Computed values

weberite-type Ba2U2O7 was studied in r²SCAN, where its shear modulus equals 53 GPa and its Young's modulus of elasticity equals 138 GPa.
Sr2Ir2Zn (Immm) was studied in r²SCAN, where its shear modulus equals 34 GPa and its Young's modulus of elasticity equals 89 GPa.
ScAsS (P21/m) was studied in r²SCAN, where its shear modulus equals 61 GPa and its Young's modulus of elasticity equals 151 GPa.
Within r²SCAN, BaAl4O7 (C2/c) is found to have a shear modulus of 51 GPa and a Young's modulus of elasticity of 131 GPa.
Within r²SCAN, Pr4CoNi (Pmc2_1) is found to have a shear modulus of 17 GPa and a Young's modulus of elasticity of 46 GPa.
NaYIrO4 (Amm2) was studied in r²SCAN, where its shear modulus equals 65 GPa and its Young's modulus of elasticity equals 167 GPa.
Within r2SCAN+rVV10, Be2GeSiP4 (I-4) is found to have a shear modulus of 74 GPa and a Young's modulus of elasticity of 176 GPa.
Li3ZnNb4O12 (P1) was studied in r²SCAN, where its shear modulus equals 85 GPa and its Young's modulus of elasticity equals 215 GPa.
Within r²SCAN, Tb2RhAl3 (P63/mmc) is found to have a shear modulus of 63 GPa and a Young's modulus of elasticity of 156 GPa.
Within r²SCAN, stannite-type Cu2ZnGeS4 is found to have a shear modulus of 37 GPa and a Young's modulus of elasticity of 97 GPa.
Within r²SCAN, V2CAs MAX phase is found to have a shear modulus of 130 GPa and a Young's modulus of elasticity of 326 GPa.
CaTe3O8 (C2/c) was studied in r²SCAN, where its shear modulus equals 46 GPa and its Young's modulus of elasticity equals 112 GPa.
CaMnF6 (R-3) was studied in r²SCAN, where its shear modulus equals 18 GPa and its Young's modulus of elasticity equals 38 GPa.
Within r²SCAN, MoPt (Pmma) is found to have a shear modulus of 149 GPa and a Young's modulus of elasticity of 383 GPa.
Within r²SCAN, HfTi3C4 (R-3m) is found to have a shear modulus of 189 GPa and a Young's modulus of elasticity of 455 GPa.
Within r2SCAN+rVV10, spinel Lu2MgSe4 is found to have a shear modulus of 22 GPa and a Young's modulus of elasticity of 60 GPa.
ZrPd7 (P4/mmm) was studied in r²SCAN, where its shear modulus equals 59 GPa and its Young's modulus of elasticity equals 160 GPa.
Within r²SCAN, TiVO3 (R3c) is found to have a shear modulus of 87 GPa and a Young's modulus of elasticity of 231 GPa.
Li2NiW2O8 (P-1) was studied in r2SCAN+U, where its shear modulus equals 68 GPa and its Young's modulus of elasticity equals 172 GPa.
Within r2SCAN+rVV10, As2S5 (Fdd2) is found to have a shear modulus of 7 GPa and a Young's modulus of elasticity of 17 GPa.
Within r2SCAN+rVV10, simple cubic As is found to have a shear modulus of 52 GPa and a Young's modulus of elasticity of 131 GPa. As measured, As (R-3m) has a Young's modulus of 39.8 GPa.
Within r²SCAN, β-Er2Si2O7 is found to have a shear modulus of 67 GPa and a Young's modulus of elasticity of 177 GPa. Experimentally, it has a Young's modulus of 182 GPa (beta (type C), ceramic, 300 K, nanoindentation).
Sc5Si2S2 (Cmce) was studied in r²SCAN, where its shear modulus equals 54 GPa and its Young's modulus of elasticity equals 136 GPa.
Li2BiNi3O8 (R-3) was studied in r2SCAN+U, where its shear modulus equals 60 GPa and its Young's modulus of elasticity equals 152 GPa.